Calculated properties

We ran DFT (PBEsol) on GaAlP₂Se₈ in C2 and found that its volume per atom is 24.8 Å³/atom. When hcp Ni in P6₃/mmc is calculated with DFT (PBE), the near-Fermi-level density of states (DOS, window half-width ≈ 0.2 eV) is 2.056 states/eV per atom, the mean Fermi velocity ⟨vF⟩ is 2.081 10⁵ m/s, the near-EF spin polarization is -83.33 % and the largest single-site spin moment (m_max) is 0.651 Bohr magnetons. In experiments on Ni (Fm-3m), the ordered moment is 0.62 μB (for Ni, neutron scattering). When Fe₂BiLaO₆ in R3 is calculated with revTPSS, the largest single-site spin moment (m_max) is 3.784 Bohr magnetons. When GaBiO₃ in P6₃/mmc is calculated with DFT (PBEsol), the calculated density is 8.066 g/cc, the mean NN distance is 2.017 Å, the lattice parameter a is 3.590 Å, the unit-cell parameter c is 12.05 Å and the mean distance d_avg of the 6 nearest atoms from the Bi site is 2.360 Å. When ZnMgO₂ in R-3m (-3% [0001] uniaxial strain) is calculated with PBEsol+D3(BJ), the strain energy per atom is 7.463 meV atom⁻¹ and the σ_uniaxial (tensile > 0) is -8.336 GPa. We ran LAK on GaSb (same cell size and shape as InSb) and found that its B0 is 21 GPa. As measured, unstrained GaSb (zincblende, F-43m) has a bulk modulus of 56 GPa. When Fe in I4/mmm (+2.4% (001) biaxial strain) is calculated with r2SCAN meta-GGA, the near-Fermi-level density of states (DOS, window half-width ≈ 0.4 eV) is 1.167 states/eV per atom, the largest single-site spin moment (m_max) is 2.537 Bohr magnetons, the strain energy per atom is 11.99 meV atom⁻¹ and the average in-plane normal stress (+ tensile, − compressive) is 6.165 GPa. Experiment gives unstrained Fe (fcc, Fm-3m) an ordered moment of 0.7 μB (for Fe, metastable fcc phase). When rhombohedral AlLaO₃ (uniaxially strained by +2.25% along [11-20], zero transverse strain) is calculated with DFT (PBEsol), the effective mass of electrons is 0.73 m_0. We ran PBE+U on FeMnBaO₄ in Cmc2₁ and found that its volume per atom is 16.2 Å³/atom. When PtCrAs in P-62m is calculated with SevenNet-0 (machine-learned potential), the enthalpy of formation is -0.19 eV per atom. We ran DFT (PBE) on Ga₃InAs₂Sb₂ in Pm (under +3.38% shear between [001] and [010]) (remark: doubtful) and found that its near-Fermi-level density of states (DOS, window half-width ≈ 0.2 eV) is 0.069 states/eV per atom. When HfTiN2 in P4/nmm is calculated with PET-MAD-S 1.6 (machine-learned potential), the frequency of the lowest Γ-point optical mode (negative values denote imaginary frequencies) is 94.63 cm⁻¹. When ZrSiTe in P4/nmm (+1% biaxial strain in the (100) plane, other dimensions held) is calculated with DFT-LDA, the frequency of the lowest Γ-point optical mode (negative values denote imaginary frequencies) is 84.17 cm⁻¹. We ran DFT (PBE) on CoPt3Ge4 in Pm (+2.25% biaxial strain in the (001) plane) and found that its strain energy per atom is 10.77 meV atom⁻¹ and its average in-plane normal stress (+ tensile, − compressive) is 4.784 GPa. We ran EAM (force field) on AgPdTi₂ in Pmm2 and found that its Voigt–Reuss–Hill shear modulus is 34.68 GPa, its E_Hill is 95.23 GPa, its isotropic Poisson ratio (VRH) is 0.373, its aggregate compressional wave velocity VP is 4.785 km/s, its aggregate shear-wave velocity VS is 2.152 km/s and its Debye temperature from elastic constants is 280.0 K. We ran PBE+D3(BJ) on WTaS₄ in P-3m1 (-1.2% (0001) biaxial strain) and found that its near-Fermi-level density of states (DOS, window half-width ≈ 0.4 eV) is 0.318 states/eV per atom, its strain energy per atom is 4.944 meV atom⁻¹ and its average in-plane normal stress (+ tensile, − compressive) is -3.554 GPa.